Calculated properties

γ-TiCu, +2% isotropic strain within the (001) plane; GGA-PBE; volume: 14.7 Å³/atom; vs experiment: unstrained TiCu (P4/nmm): volume 14.22 Å³/atom (diffraction)
cubic MoRu2Al in Fm-3m; GGA-PBEsol; volume: 13.9 Å³/atom
tetragonal zirconium dihydride; r2SCAN meta-GGA; phonon-limited resistivity at 300 K: 14.6 μΩ cm
orthorhombic Sc2AlN3 in Immm; GGA-PBEsol; lowest optical phonon at the zone centre (negative if imaginary): 134.8 cm⁻¹; mean lattice thermal conductivity at 300 K: 12.73 W/(m K); mean lattice thermal conductivity at 300 K with a single isotope of each element: 12.73 W/(m K)
ZnTe in F-43m, at 1.5 GPa; WC; calculated band gap: 1.33 eV; vs experiment: ZnTe (F-43m) at ambient pressure: band gap 2.3 eV (bulk)
trigonal Pb2SnS2Se in P-3m1; GGA-PBEsol; volume: 25.9 Å³/atom
LaIn3 in Pm-3m; rev-vdW-DF2 (remark: without LO-TO splitting); top optical phonon: 140 cm-1
cubic WSi in Pm-3m; GGA-PBEsol (remark: doubtful); mean Fermi velocity: 4.617 10⁵ m/s
tetragonal Pt5GaP in P4/mmm; DFT-LDA; volume: 14.6 Å³/atom
chalcopyrite GaAlAs2; GFN1-xTB (tight binding); elastic constant C44: 38.01 GPa; Poisson's ratio (Hill average): 0.296; Vickers hardness (empirical estimate): 4.388 GPa; longitudinal speed of sound in a polycrystal: 4.726 km/s; transverse speed of sound in a polycrystal: 2.545 km/s; elastic Debye temperature: 298.3 K
rhombohedral TiSiC2 in R3m, +1% isotropic strain within the (0001) plane; WC; calculated smallest direct gap: 1.386 eV
cubic NbV in Pm-3m; GGA-PBE; volume: 15.8 Å³/atom
MgZnSe2 in R-3m; PBE0@PBE; calculated band gap: 1.85 eV
InGaAl2N4 in I-4; PET-OMat-S (machine-learned potential); volume: 12.1 Å³/atom
K2HCl in P4/mmm; GGA-PBEsol; transverse speed of sound in a polycrystal: 2.455 km/s; elastic Debye temperature: 269.2 K
cubic KNa3H4 in Pm-3m; GGA-PBE; volume: 16.8 Å³/atom
bcc lithium; GGA-PBEsol; density of states within about 0.2 eV of the Fermi level: 0.484 states/eV per atom; mean Fermi velocity: 8.314 10⁵ m/s; shear modulus (Hill average): 4.17 GPa; Young's modulus (Hill average): 11.33 GPa; elastic constant C11: 14.40 GPa; elastic constant C12: 12.97 GPa; vs experiment: shear modulus 4.24 GPa (bcc, 298 K), Young's modulus 11.7 GPa (bcc), C11 13.5 GPa (bcc, 298 K), C12 11.3 GPa (bcc, single crystal, 298 K, adiabatic)
α-tantalum hemicarbide in P-3m1; GGA-PBEsol; elastic Debye temperature: 435.4 K
cubic AuIn2 in Fm-3m, under uniaxial strain of -1% in the [001] direction; GGA-PBEsol; density of states within about 0.2 eV of the Fermi level: 0.343 states/eV per atom; mean Fermi velocity: 11.54 10⁵ m/s; Drude plasma energy (mean over directions): 7.397 eV; Drude plasma energy (in the basal plane): 7.409 eV; Drude plasma energy (along c): 7.375 eV; resistivity times mean free path, ρλ (mean over directions): 11.11 10⁻¹⁶ Ω m²
BeMgZnTe3 in P3m1; HSE06@PBE; calculated smallest direct gap: 2.713 eV
hexagonal TiMoAlC in P6_3mc; MACE-MPA-0 (machine-learned potential) (remark: without LO-TO splitting); top optical phonon: 598 cm-1
hexagonal TaNbP2 in P-6m2; GGA-PBEsol; elastic constant C13: 162.6 GPa; elastic constant C33: 433.3 GPa; elastic constant C44: 207.5 GPa; Drude plasma energy (mean over directions): 2.158 eV; Drude plasma energy (in the basal plane): 1.897 eV; Drude plasma energy (along c): 2.603 eV
monoclinic ZrO2 in P21/c, at 6 GPa; GGA-PBEsol; bulk modulus: 172 GPa; vs experiment: ZrO2 (P21/c) at ambient pressure: bulk modulus 187 GPa (single crystal, average of single-crystal elastic constants from Brillouin scattering)
lonsdaleite (carbon) in P6_3/mmc; PET-OMAD-S (machine-learned potential); volume: 5.6 Å³/atom; vs experiment: volume 5.56 Å³/atom (diffraction)